Computed values

compound & space group & functional & remark & maximum zone-center phonon frequency (no LO-TO splitting) [cm⁻¹] & lab value \\
\hline
zinc blende silicon carbide & - & PBEsol+D3 & without LO-TO splitting & 812 & highest zone-centre phonon 797.5 cm⁻¹ (3C (zinc blende), 292 K, FTIR reflectance) \\
cubic AgRu3 & #221 & DFT (LDA) & doubtful; without LO-TO splitting & 232 & - \\